Calculated properties

HgHfCO [P3m1, #156]; DFT-PBEsol (remark: without LO-TO splitting); highest zone-center phonon frequency 637 cm-1
2H-AlP, -1% uniaxial strain parallel to [1$\bar{1}$00]; BLYP (remark: without LO-TO splitting); highest zone-center phonon frequency 418 cm-1
SrAl2TiO6 [R32]; rigid-ion Morse (force field) (remark: without LO-TO splitting); highest zone-center phonon frequency 868 cm-1
PdCo$_2$Si$_6$ [P$\bar{3}$m1, #164]; MACE-MPA-0 (machine-learned potential) (remark: without LO-TO splitting); highest zone-center phonon frequency 369 cm-1
TiMoAlC [P$\bar{3}$m1, #164], +3% equibiaxial strain in (0001), other strain components zero; PET-OMat-S (machine-learned potential) (remark: without LO-TO splitting); highest zone-center phonon frequency 605 cm-1
BaSrZr$_2$O$_6$ [Pmm2, #25]; rigid-ion Morse (force field) (remark: doubtful; without LO-TO splitting); highest zone-center phonon frequency 871 cm-1
Rb$_2$CuBiF$_6$ [P4/mmm, #123]; PET-MAD-S 1.6 (machine-learned potential) (remark: without LO-TO splitting); highest zone-center phonon frequency 380 cm-1
Ba$_4$Zr$_3$SnO$_{12}$ [P4/mmm, #123], (001) plane strained biaxially by -1%; rigid-ion Morse (force field) (remark: without LO-TO splitting); highest zone-center phonon frequency 887 cm-1
SnSrHfTiO$_6$ [F$\bar{4}$3m, #216]; DFT-PBE (remark: without LO-TO splitting); highest zone-center phonon frequency 820 cm-1
In$_5$PAs$_4$ [I$\bar{4}$, #82]; MACE-MPA-0 (machine-learned potential) (remark: without LO-TO splitting); highest zone-center phonon frequency 299 cm-1
InGaAlSb3 [P3m1]; PET-OMat-S (machine-learned potential) (remark: without LO-TO splitting); highest zone-center phonon frequency 302 cm-1
Cr$_3$CN$_2$ [P$\bar{3}$m1, #164]; MACE-MPA-0 (machine-learned potential) (remark: without LO-TO splitting); highest zone-center phonon frequency 551 cm-1
2H delafossite CuGaO$_2$, (0001) plane strained biaxially by -0.5%; DFT-PBE (remark: without LO-TO splitting); highest zone-center phonon frequency 719 cm-1; vs measured: unstrained CuGaO2 (rhombohedral delafossite, R-3m): highest zone-centre phonon 729 cm⁻¹ (Raman spectroscopy)
WMoSe$_2$Te$_2$ [P3m1, #156]; rVV10 (remark: without LO-TO splitting); highest zone-center phonon frequency 317 cm-1
WS2 [P63/mmc], -2.4% biaxial strain in the (0001) plane; DFT (LDA) (remark: without LO-TO splitting); highest zone-center phonon frequency 454 cm-1; vs measured: WS2 (P63/mmc): highest zone-centre phonon 438 cm⁻¹ (at 300 K, by infrared reflectance, on a pressed pellet)
Y3InC [Pm-3m], +2.4% biaxial strain in the (110) plane; PET-OMat-S (machine-learned potential) (remark: without LO-TO splitting); highest zone-center phonon frequency 316 cm-1